Calculated properties

Experiment gives unstrained MoP2 (orthorhombic Cmc21) a band gap of 0 eV (metallic, no gap). When molybdenum phosphide (MoP$_{2}$) (No. 12) (+2.4% uniaxial strain parallel to [001]) is calculated with DFT (r2SCAN), the calculated bandgap is 0.00 eV.

We ran evGW0@r2SCAN on Ca2CdO3 (P-3m1) and found that its calculated bandgap is 4.35 eV.

We ran hybrid DFT (HSE06) on copper gallium manganese selenide (Cu$_{2}$GaMnSe$_{4}$) (No. 42) and found that its calculated bandgap is 0.00 eV.

We ran M06-2X on strontium tin zirconium oxide (SrSnZr$_{2}$O$_{6}$) (No. 146) (at a pressure of 4 GPa) and found that its calculated bandgap is 6.30 eV.

We ran DFT (PBEsol) on the Ta-Nb-Ir-Ga compound Ta$_{2}$NbIr$_{3}$Ga$_{3}$ (No. 38) (Amm2-ordered, unlike-pair fraction 67%) and found that its calculated bandgap is 0.00 eV.

We ran HSE06+D3 on C$_{8}$H$_{4}$N$_{2}$S$_{2}$ (No. 14) (at a pressure of 3 GPa) and found that its calculated bandgap is 3.60 eV.

When the Mo-Ir-Co compound Mo$_{2}$Ir$_{3}$Co$_{3}$ (No. 6) is calculated with PBEsol+DMFT, the calculated bandgap is 0.00 eV.

We ran r2SCAN+D3(BJ) on calcium platinum zinc germanide (CaPt$_{2}$ZnGe) (No. 129) (using the CaPt$_{2}$ZnSi cell parameters) and found that its calculated bandgap is 0.00 eV.